Formula & Symmetry & Method & Remark & Result & experimental value \\
\hline
CaIn2O4 & Fd-3m & LDA (VWN) & - & computed energy gap 2.0 eV & CaIn2O4 (orthorhombic, Pnma): band gap = 3.88 eV (powder, diffuse reflectance) \\
BaZnIn3 & I4mm & HSE06 & - & N(E) within ~0.2 eV of E_F 0.288 states/eV per atom & - \\
ZrCdGa2 & P4/mmm & PBEsol+SOC & - & N(E) within ~0.2 eV of E_F 0.305 states/eV per atom & - \\
CsTlBa2Br6 & R3 & PET-OMat-S (machine-learned potential) & without LO-TO splitting & highest optical phonon frequency at Γ 128 cm⁻¹ & - \\